Calculated properties

| crystal | space group | case | method | remark | result | lab value |
|---|---|---|---|---|---|---|
| Al$_{3}$AsSb$_{2}$ | #156 | - | PET-OMAD-S (machine-learned potential) | - | formation energy per atom -0.19 eV/atom | - |
| Ca$_{2}$V$_{2}$O$_{5}$ | #55 | - | PBE | not the ground state | lattice constant a 5.297 Å; cell length b 10.44 Å; lattice constant c 3.884 Å; ρ 4.050 g/cm^3; average nearest-neighbor distance 2.029 Å; minimum first-shell coordination distance d$_{min}$ of O 1.928 Å | - |
| HfSiO$_{4}$ (hafnium silicate) | #65 | under an applied pressure of 1.5 GPa | MACE-MPA-0 (machine-learned potential) | - | volume 10.1 A^3/atom | HfSiO4 (I41/amd) at ambient pressure: volume 10.73 Å³/atom (diffraction) |
| monoclinic BaBiO3 | C2/m | -0.5% uniaxial strain along [010] | r2SCAN | - | volume 16.5 A^3/atom | unstrained BaBiO3 (C2/m): volume 16.42 Å³/atom (diffraction) |